Computed values

| crystal | symmetry | method | Debye temperature (elastic) [K] | lab value |
|---|---|---|---|---|
| monoclinic Na₂MoO₂Se₂ | C2/c | PBEsol | 137.1 | - |
| orthorhombic ordered Ge₀.₂₅Si₀.₇₅O₂ | Pmmm | r2SCAN | 1062 | - |
| tetragonal LaScOTe₂ | P4/nmm | r2SCAN | 244.8 | - |
| tetragonal YIn₂GaN₄ | P4̄2m | PBEsol | 369.6 | - |
| orthorhombic LaReSi₂ | Cmcm | PBEsol | 332.5 | - |
| rhombohedral KBa₂InBr₆ | R3 | PBEsol | 98.29 | - |
| YAuAl2 | Cmcm | PBEsol | 357.8 | - |
| orthorhombic In₃Ga₃As₂Sb₄ | Pmm2 | PET-OMAD-S (machine-learned potential) | 218.7 | - |
| monoclinic Sc₄GeSe₂S | P2/m | PBEsol | 426.3 | - |
| rhombohedral SrPbSn₂O₆ | R3 | MACE-MPA-0 (machine-learned potential) | 317.2 | - |
| trigonal Ba₂Au | P3̄m1 | HSE06 | 93.61 | - |
| monoclinic ordered Ba₀.₅Sr₀.₅Nb₂O₆ | P2/m | PBEsol | 447.2 | - |
| tetragonal WRh | P4/mmm | r2SCAN | 431.0 | - |
| tetragonal Ni₂PdSn | P4/mmm | PBEsol | 384.1 | - |
| monoclinic Bi₂InTeSe₃Cl | Cm | r2SCAN | 162.8 | - |
| RbKS | P4/nmm | PBEsol | 182.7 | - |
| orthorhombic InAl₂NP₂ | Imm2 | PET-OMat-S (machine-learned potential) | 460.0 | - |
| Fr2Se2S | Cmc21 | PBEsol | 90.59 | - |
| orthorhombic LiO₂Cl | Cmcm | PBEsol | 338.6 | - |
| LiNbO3-type MgTiO₃ | R3c | PBEsol | 709.2 | MgTiO3 (R-3): Debye temperature = 687 K (from elastic constants, from the density and sound velocities measured by Liebermann) |
| Gd3ZrO | P-4m2 | HSE06 | 240.2 | - |
| rhombohedral ordered InAs₀.₂Sb₀.₈ | R3m | PBEsol | 199.2 | - |
| trigonal SrAg₂Se₂ | P3̄m1 | HSE06 | 211.3 | - |
| Mg5STe4 | I-4m2 | PBEsol | 197.1 | - |